Au2BBaP (#107) | DFT (r2SCAN) | volume: 23 A^3/atom
Ca2O4Si (#11) | TASK | calculated VBM–CBM gap: 6.8 eV
Al2LaZn2 (#123) | DFT (LDA) | volume: 19 A^3/atom; vs lab value: Al2LaZn2 (I4/mmm): volume 20.29 Å³/atom (diffraction)
BBe2F2FrO3 (#155), biaxially strained by +1% in the (0001) plane | PET-MAD-S 1.6+D3(BJ) (machine-learned potential) | volume: 14 A^3/atom
Zr6C5 (C2/m) | MACE-MPA-0 (machine-learned potential) | minimum optical phonon frequency ω_min at the Γ point (imaginary modes negative): 170.9 cm⁻¹
Mo2NbV (#225) | MACE-MPA-0 (machine-learned potential) | minimum optical phonon frequency ω_min at the Γ point (imaginary modes negative): 195.0 cm⁻¹
Cu3Au-type GeMn3 | LAK | electronic density of states near the Fermi level (within about 0.2 eV): 1.014 states/eV per atom | avg. Fermi velocity v_F: 3.609 10⁵ m/s | spin polarization ratio near the Fermi energy: -63.93 % | maximum atom-resolved spin moment: 3.905 μ_B; vs lab value: ordered moment 0.87 μB (powder, for Mn, saturation magnetisation per Mn)
CuGeS4Tl (#82) | DFT-PBEsol | volume: 22 A^3/atom
BMg3N3 (#176) | DFT-PBEsol | minimum optical phonon frequency ω_min at the Γ point (imaginary modes negative): 233.3 cm⁻¹ | average high-frequency dielectric constant: 5.307 | long-wavelength index of refraction (isotropic average): 2.304 | birefringence (n_e − n_o): -0.284
CaIn2O6Sn (#146), 6 GPa | HISS | minimum optical phonon frequency ω_min at the Γ point (imaginary modes negative): 146.9 cm⁻¹
Al3MnRh2 (#123) | hybrid DFT (HSE06) | volume: 14 A^3/atom
BaMgAl3 (F222) | DFT-PBEsol (remark: doubtful: it relaxed to a cell whose proportions differ from the given one's by over 8%) | electronic density of states near the Fermi level (within about 0.4 eV): 0.381 states/eV per atom | maximum phonon frequency at Γ (simulation cell): 332.3 cm⁻¹
In2N4ScY (#10) | PET-OMat-S+D3(BJ) (machine-learned potential) | volume: 13 A^3/atom
ordered PbSnS1.5Se0.5 (#8) | DFT-PBEsol | minimum optical phonon frequency ω_min at the Γ point (imaginary modes negative): 38.21 cm⁻¹
Ti2VAlC2 (P63mc) | PET-OMat-S (machine-learned potential) | elastic constant C44: 125.1 GPa | Poisson's ratio from the Hill-averaged bulk and shear moduli: 0.201 | speed of sound (longitudinal, polycrystalline): 8.496 km s⁻¹ | polycrystalline shear wave velocity: 5.199 km s⁻¹ | Θ_D (elastic): 743.3 K
rhombohedral perovskite AlBiO3 | DFT (LDA) | volume: 11 A^3/atom
ordered In0.25Ga0.5Al0.25Sb (#38), -3% biaxial strain parallel to (100), zero out-of-plane strain | hybrid DFT (HSE06) | calculated minimum direct energy gap: 0.862 eV | E_strain: 23.64 meV/atom | ⟨σ_∥⟩ (tension positive): -4.338 GPa
BaP (#189) | DFT (LDA) | calculated minimum direct energy gap: 0.499 eV
RePd2PtO6 (Cmmm) | DFT (LDA) | electronic density of states near the Fermi level (within about 0.2 eV): 0.607 states/eV per atom
Al2GeN4Zn (#6) | QSGW | calculated minimum direct energy gap: 4.142 eV
Mg2CdN2 (I4/mmm), on the lattice of Mg2ZnN2 | DFT-PBEsol (remark: without LO-TO splitting) | highest Γ-point phonon frequency: 810 cm⁻¹
monoclinic AlNbO4 (#12), uniaxial strain ∥ [010]: -1.5% | SevenNet-l3i5 (machine-learned potential) | volume: 12 A^3/atom
AgTiZn (#187) | DFT-PBEsol | volume: 15 A^3/atom
Au3Pt2Sr (#191) | DFT-PBEsol | basal-plane resistivity scaling figure of merit (ρ_0λ): 17.14 10⁻¹⁶ Ω m² | (ρλ)_c: 9.784 10⁻¹⁶ Ω m² | Poisson's ratio from the Hill-averaged bulk and shear moduli: 0.339 | speed of sound (longitudinal, polycrystalline): 3.686 km s⁻¹ | polycrystalline shear wave velocity: 1.821 km s⁻¹ | Θ_D (elastic): 225.2 K